Computed values

HSE12+SOC gives LaScZn4 (#191) a volume of 20.8 Å³ per atom.
PET-OMat-S+D3(BJ) (machine-learned potential) predicts that CdZn2Se2Te (#156) has a shear modulus (Hill average) of 18.60 GPa, a Young's modulus (Hill average) of 49.67 GPa, an elastic constant C11 of 75.78 GPa, an elastic constant C12 of 33.47 GPa, an elastic constant C13 of 34.40 GPa and an elastic constant C33 of 100.8 GPa.
PET-OMat-S (machine-learned potential) predicts that NaInS2 (#156) has an elastic constant C11 of 76.66 GPa, an elastic constant C12 of 35.68 GPa, an elastic constant C13 of 22.65 GPa, an elastic constant C33 of 86.69 GPa and an elastic constant C44 of -4.87 GPa.
PET-OMAD-S (machine-learned potential) gives Ca6Mg3AgAu2 (Cmmm) a shear modulus (Hill average) of 17.28 GPa, a Young's modulus (Hill average) of 44.45 GPa, a highest zone-centre vibration of the computed cell of 197.5 cm⁻¹, an energy of mixing from Ca2MgAu and Ca2MgAg in the P4/mmm structure of -1.887 meV/atom, a Poisson's ratio (Hill average) of 0.286 and a longitudinal speed of sound in a polycrystal of 3.670 km/s.
DD-r2SCANH predicts that FrBe2BO3F2 (#155) (under biaxial strain of +2% in the (0001) plane, other dimensions fixed) has a theoretical smallest direct gap of 9.918 eV.
r2SCAN+rVV10 gives FeF4 (#65) (uniaxial [100] strain of -0.75%) (remark: not the ground state; doubtful: two programs disagree under rVV10) a theoretical band gap of 0.94 eV.
HSE06+D3(BJ) predicts that Al4Se3S3 (#8) (uniaxial [001] strain of +0.5%) (remark: without LO-TO splitting) has a highest zone-center phonon of 525 cm⁻¹.
HSE06 hybrid DFT gives InNbO4 (#13) (at 2 gigapascals) a theoretical smallest direct gap of 5.063 eV.
PET-MAD-S 1.6+D3(BJ) (machine-learned potential) gives GaAlO3 (R3m) (at 1.5 GPa) a mean lattice thermal conductivity at 300 K of 6.572 W/(m K), a lattice thermal conductivity across the c axis at 300 K of 5.828 W/(m K), a lattice thermal conductivity along the c axis at 300 K of 8.060 W/(m K) and a mean lattice thermal conductivity at 300 K with a single isotope of each element of 6.596 W/(m K).
r2SCAN meta-GGA predicts that SrNi2F6 (#162) (remark: doubtful) has an electron effective mass of 6.41 electron masses.
Experimentally, MoO3 (Pnma) has a volume of 12.69 Å³/atom (diffraction). PET-OMat-S (machine-learned potential) gives beta-MoO3 (P21/c) a volume of 14.1 Å³ per atom.
DD-RSH-CAM predicts that Tl2BaCd2O4 (#12) has a theoretical band gap of 2.38 eV.
r2SCAN meta-GGA gives Ca3GeO5 (#215) a lowest optical phonon at the zone centre (negative if imaginary) of 152.4 cm⁻¹, a mean electronic relative permittivity of 3.304, a long-wavelength refractive index (mean over directions) of 1.818 and a birefringence (extraordinary less ordinary index) of 0.000.
RS-DDH gives Na2ScSbS4 (#10) a theoretical smallest direct gap of 2.388 eV.
DFT (PBEsol) predicts that Li3H3I2ClBr3 (#8) (ε_biax = +0.5% in the (001) plane) has a volume of 24.7 Å³ per atom.
DFT (PBEsol) gives TaSb4 (C2/c) (on the lattice of VSb4) a density of states within about 0.2 eV of the Fermi level of 0.446 states/eV per atom.
rVV10 gives PtSSe (P3m1) (at 4 GPa) a theoretical band gap of 0.00 eV.
LAK gives SrMoAsO6 (#149) (remark: doubtful: it includes the strain energy of another functional's geometry) a formation energy of -2.21 eV per atom.
vdW-DF-cx gives TiSi2C3 (#156) (remark: doubtful: it includes the strain energy of another functional's geometry) a formation energy of -0.20 eV per atom.
SevenNet-0+D3(BJ) (machine-learned potential) predicts that BaBi2O4 (#166) has an elastic constant C44 of 1.05 GPa and a Poisson's ratio (Hill average) of 0.441.
MS0 predicts that Ba2ZrGeO6 (#123) has an electron effective mass of 0.32 electron masses.
As measured, unstrained ScSbNi2O6 (R3) has a = 5.163, c = 14.008 Å (powder, 20 K, synchrotron X-ray diffraction). HSE06 hybrid DFT gives ScSbNi2O6 (#146) (ε_biax = -1.5% in the (11-20) plane) (remark: not the ground state) a lattice constant a of 5.126 Å, a lattice constant c of 13.82 Å, a density of 5.939 g/cm³, a mean distance to the nearest neighbour of 1.991 Å, a shortest distance from Ni to its first shell of neighbours of 2.018 Å and a longest distance from Ni to its first shell of neighbours of 2.143 Å.
DFT-LDA predicts that Sc3GaN (Pm-3m) has a bulk modulus of 129 GPa.
vdW-DF3-opt1 gives Sr2PtH4 (I4/mmm) (-1% biaxial strain in the (001) plane) an energy relative to the unstrained cell of 1.037 meV/atom and a mean in-plane stress, positive in tension of -1.047 GPa.